GW (G0W0 from PBE) gives antifluorite Mg2Ge in Fm-3m a calculated VBM–CBM gap of 0.51 eV. As measured, it has a band gap of 0.54 eV (polycrystal).

RPBE predicts that TiRuAgGa in I-4m2, #119 has a calculated VBM–CBM gap of 0.00 eV.

DFT-r2SCAN predicts that RbN3 (rubidium azide) in R-3m, #166 has a calculated VBM–CBM gap of 4.47 eV.

HSE06@PBE predicts that zinc-blende GaAs in F-43m (+1.5% biaxial strain in the (111) plane) has a calculated VBM–CBM gap of 0.72 eV. As measured, unstrained GaAs (cubic, F-43m) has a band gap of 1.42 eV (direct).

revPBE predicts that SrGaSiH in P3m1, #156 has a calculated VBM–CBM gap of 0.42 eV.

PBE+D4+U gives ZnInAlO4 in R3m, #160 a calculated VBM–CBM gap of 2.24 eV.

HSE06@PBE gives chalcopyrite lithium gallium ditelluride (pressurized to 2 GPa) a calculated VBM–CBM gap of 2.30 eV. Experimentally, LiGaTe2 (chalcopyrite, I-42d) at ambient pressure has a band gap of 2.31 eV.

revPBE predicts that ZrNbN2 in P-6m2 has a calculated VBM–CBM gap of 0.00 eV.

DFT-HSE06 predicts that half-Heusler ScNiSb in F-43m, #216 (pressurized to 10 GPa) has a calculated VBM–CBM gap of 0.45 eV. Experimentally, ScNiSb (F-43m) at ambient pressure has a band gap of 0.38 eV (Arrhenius fit of resistivity).

PW91+SOC predicts that ordered Ga0.5Al0.5N in P3m1, #156 has a calculated VBM–CBM gap of 2.98 eV.

GW (G0W0 from PBE) gives ZnO (zinc monoxide) in F-43m, #216 ((111) plane strained biaxially by +3%, remaining dimensions unchanged) a calculated VBM–CBM gap of 1.57 eV. In experiments on unstrained ZnO (zinc blende, F-43m), the band gap is 3.27 eV.

DFT-r2SCAN predicts that ordered K0.25Li0.75F in Pm-3m, #221 has a calculated VBM–CBM gap of 6.76 eV.

HSE06@PBE gives fluorite cadmium difluoride in Fm-3m, #225 (biaxially strained by -0.8% in the (001) plane) a calculated VBM–CBM gap of 5.13 eV. When unstrained CdF2 (Fm-3m) is measured, the band gap is 8.0 eV (approximate value).

BLYP gives pyrite-type MgTe2 in Pa-3 a calculated VBM–CBM gap of 1.19 eV.

DFT-PBEsol predicts that rock-salt LiCl in Fm-3m (+3% biaxial strain in the (110) plane, other dimensions held) has a calculated VBM–CBM gap of 5.95 eV. Experiment gives unstrained LiCl (NaCl structure, Fm-3m) a band gap of 9.4 eV.

GW (G0W0 from LDA) gives zinc-blende InP in F-43m (-3% uniaxial strain along [001]) a calculated VBM–CBM gap of 1.18 eV. Experiment gives unstrained InP (cubic (-43m), F-43m) a band gap of 1.35 eV.

DFT (LDA) gives LaGa2 in P6/mmm, #191 a calculated VBM–CBM gap of 0.00 eV. As measured, it has a band gap of 0 eV (a metal, no gap).

PBE0@PBE gives CaCd2P2 in P-3m1, #164 ((0001) plane strained biaxially by +2.4%, remaining dimensions unchanged) a calculated VBM–CBM gap of 1.98 eV. Experiment gives unstrained CaCd2P2 (P-3m1) a band gap of 1.58 eV (powder, photoluminescence).

DFT-PBEsol predicts that Zr2VCN2 in P-3m1 (remark: doubtful) has a calculated VBM–CBM gap of 0.00 eV.

HSE06@PBE predicts that magnesium metasilicate ilmenite (pressurized to 12 GPa) has a calculated VBM–CBM gap of 8.71 eV. When MgSiO3 (enstatite, Pbca) at ambient pressure is measured, the band gap is 8.8 eV (300 K, normal-incidence specular reflectance).

DFT-HSE06 gives O3-NaScO2 a calculated VBM–CBM gap of 5.87 eV.

DFT-PBEsol gives delafossite copper aluminum dioxide in R-3m, #166 (uniaxial [11-20] strain of +1.5%, laterally clamped) a calculated VBM–CBM gap of 1.90 eV.

GW (G0W0 from PBE) gives wurtzite germanium carbide in P6_3mc, #186 ((0001) plane strained biaxially by +2%, remaining dimensions unchanged) a calculated VBM–CBM gap of 2.88 eV.

optB88-vdW gives Nb3ZrN4 in P-6m2, #187 a calculated VBM–CBM gap of 0.00 eV.

B3PW91 predicts that ordered BaTe0.5Se0.5 in P4/mmm, #123 has a calculated VBM–CBM gap of 2.69 eV.

AM05 predicts that stishovite (SiO2) in P42/mnm (-2.4% uniaxial strain along [110]) has a calculated VBM–CBM gap of 5.42 eV. In experiments on unstrained SiO2 (P42/mnm), the optical gap is 8.75 eV (single crystal, 290 K, optical absorption threshold).

HSE06@PBE gives NaNCO in R3m, #160 (pressurized to 8 GPa) a calculated VBM–CBM gap of 6.17 eV.

DFT-PBE predicts that WMoIrPt in Pmm2, #25 has a calculated VBM–CBM gap of 0.00 eV.

DFT-HSE06 gives rhombohedral tetraaluminium tricarbide a calculated VBM–CBM gap of 2.19 eV. As measured, it has a band gap of 2.3 eV (single crystal, optical absorption).

DFT-HSE06 gives rutile tin(IV) oxide (biaxially strained by +1.5% in the (001) plane) a calculated VBM–CBM gap of 2.48 eV. In experiments on unstrained SnO2 (P42/mnm), the band gap is 3.5 eV (approximate).

LDA (VWN) predicts that ZrPd2Si2 in I4/mmm, #139 (using the ZrNi2Si2 cell parameters) has a calculated VBM–CBM gap of 0.00 eV.

DFT-PBEsol predicts that GeO2 in I41/amd has a calculated VBM–CBM gap of 2.36 eV. Experimentally, GeO2 (rutile, P42/mnm) has a band gap of 4.68 eV (10 K, optical absorption).